First-principles data

HfZrSiGeTe$_8$, atomically thin sheet, +2% uniaxial strain along the shortest lattice vector, other dimensions fixed / PBE / average distance from each atom to its closest neighbor: 2.733 Å / thickness excluding van der Waals radii: 7.359 Å / distance from tellurium to the closest atom in its first coordination shell: 2.641 Å / d$_{max}$ from Te to its first coordination shell: 3.019 Å
sinoite (Si$_2$N$_2$O), [010] axis strained uniaxially by +3% / PBE / average volume per atom: 12.4 A^3/atom; vs measured: unstrained Si2N2O (Cmc21): volume 11.82 Å³/atom (diffraction)
TaMoSTe$_3$ (space group P3m1) / PW91 / electronic density of states near the Fermi level (within about 0.2 eV): 0.557 states/eV per atom
Ag$_2$Cu$_3$NiSn$_2$ (space group Amm2), biaxially strained by +1% in the (001) plane / CHGNet 0.3.0 (machine-learned potential) / average volume per atom: 16.1 A^3/atom
Pb3As2O8 (space group C2) / r²SCAN / E$_{form}$: -1.49 eV atom⁻¹; vs measured: Pb3As2O8 (phase not stated): formation enthalpy -1780.2 kJ/mol (single crystal, 298.15 K)
Al$_3$B$_5$N$_8$ (space group Pmm2), under 2 GPa pressure / PBE / calculated band-gap energy: 2.53 eV
Na$_2$H$_4$NiSe$_2$O$_{10}$ (space group P$\bar{1}$), biaxially strained by +2% in the (100) plane / mBJ / net magnetic moment μ: 0.11 μ_B/atom
Co$_4$MgGe (space group P$\bar{6}$m2), under 15 GPa pressure / PBE / average volume per atom: 11.2 A^3/atom
MnFeNi6 (space group P4/mmm) / PBE / net magnetic moment μ: 1.23 μ_B/atom
Hf2GeSn (space group R3m) / MS2 / electronic density of states near the Fermi level (within about 0.2 eV): 0.600 states/eV per atom / mean magnitude of the group velocity on the Fermi surface: 2.752 10⁵ m/s
Fe$_7$Ru (space group Im$\bar{3}$m) / MACE-MPA-0 (machine-learned potential) / average volume per atom: 12.2 A^3/atom
CoCuAl (space group Pmmm) / PBEsol / average volume per atom: 14.1 A^3/atom
ordered SnS$_{0.5}$Se$_{0.5}$, atomically thin sheet, uniaxial strain ε$_{xx}$ = +2.4%, x ∥ shortest lattice vector / PBE (remark: without LO-TO splitting) / maximum zone-center phonon frequency (no LO-TO splitting): 269 cm^-1
FeCoB$_2$ (space group Amm2), shear strain of +1.5% between the [001] and [100] directions / PBE / electronic density of states near the Fermi level (within about 0.2 eV): 0.629 states/eV per atom / mean magnitude of the group velocity on the Fermi surface: 2.055 10⁵ m/s / degree of spin polarisation around E$_F$: -30.60 % / maximum site-projected spin moment: 0.984 μB / strain-induced change in total energy: 1.035 meV/atom / shear stress σ$_s$: 2.824 GPa
CsPbBr$_2$I (space group Imma), ordered variant in C2/m / PBEsol / crystallographic density D$_x$: 4.832 g cm⁻³ / average distance from each atom to its closest neighbor: 3.229 Å / cell length a: 8.588 Å / lattice constant b: 11.72 Å / c: 8.564 Å
CdZnSeTe (space group P3m1), biaxially strained by +1% in the (0001) plane / Stillinger-Weber (force field) / average volume per atom: 28.2 A^3/atom
K$_2$Fe$_3$PdO$_6$ (space group R$\bar{3}$m) / PBE+U / E$_{form}$: -1.44 eV atom⁻¹
Ru$_2$Al$_3$ (space group I4/mmm) / PBE / average volume per atom: 13.8 A^3/atom
InAl2P2As (space group P3m1) / revPBE+D3(BJ) / calculated direct gap E$_g$,dir: 1.172 eV
2H-AlN, biaxially strained by -0.8% in the (10$\bar{1}$0) plane / PBEsol / hole effective mass (harmonic mean over directions): 0.654 m_e / strain-induced change in total energy: 1.665 meV/atom / average of the two in-plane principal stresses (tension taken as positive): -3.197 GPa
ReTe$_2$ (space group Pa$\bar{3}$), biaxially strained by +1.6% in the (110) plane / PBE / crystallographic density D$_x$: 10.16 g cm⁻³ / average distance from each atom to its closest neighbor: 2.714 Å / distance from tellurium to the closest atom in its first coordination shell: 2.700 Å / d$_{max}$ from Te to its first coordination shell: 3.053 Å / lattice strain Δd/d$_0$ of the (110) planes: -1.169 %; vs measured: unstrained ReTe2 (orthorhombic, Pbca): density 9.712 g/cm³ (X-ray density)
PbZnTe$_2$ (space group R$\bar{3}$m), at the lattice parameters of PbCdTe$_2$ / PBEsol / electronic density of states near the Fermi level (within about 0.2 eV): 0.179 states/eV per atom / mean magnitude of the group velocity on the Fermi surface: 5.293 10⁵ m/s
ordered Ge$_{0.25}$Si$_{0.75}$ (space group P$\bar{4}$m2) / Tersoff (force field) / frequency of the lowest Γ-point optical mode (negative values denote imaginary frequencies): 208.8 cm^-1
Mg3S2Se (space group P3m1) / PBEsol (remark: without LO-TO splitting) / maximum zone-center phonon frequency (no LO-TO splitting): 371 cm^-1
ZrSnS$_4$, atomically thin sheet / PBE / IP: 6.58 eV
NaFeF3 (space group Cmcm) / r²SCAN / calculated band-gap energy: 0.85 eV
WC-type NbN (space group P$\bar{6}$m2), [1$\bar{1}$00] axis strained uniaxially by +2% / PBE / average volume per atom: 11.1 A^3/atom; vs measured: unstrained NbN (P-6m2): volume 10.44 Å³/atom (diffraction)
Sb10Te3 (space group R-3m), -3% biaxial strain in the (0001) plane / PBEsol / electronic density of states near the Fermi level (within about 0.4 eV): 0.252 states/eV per atom / strain-induced change in total energy: 13.07 meV/atom / average of the two in-plane principal stresses (tension taken as positive): -1.986 GPa
Co2TiWO8 (space group Amm2) / PET-OMat-S (machine-learned potential) (remark: not the ground state) / frequency of the lowest Γ-point optical mode (negative values denote imaginary frequencies): 101.5 cm^-1
WNbC$_2$ (space group Pmm2) / PW91 / electronic density of states near the Fermi level (within about 0.2 eV): 0.610 states/eV per atom / mean magnitude of the group velocity on the Fermi surface: 3.680 10⁵ m/s
ordered Hf$_{0.25}$Zr$_{0.75}$O$_2$ (space group Amm2), biaxially strained by +1.5% in the (001) plane / HSE06@PBE / calculated band-gap energy: 5.87 eV
In3GaPSb3 (space group Pmm2), +1.5% biaxial strain in the (001) plane / r²SCAN+D3(BJ)-ATM / average volume per atom: 31.1 A^3/atom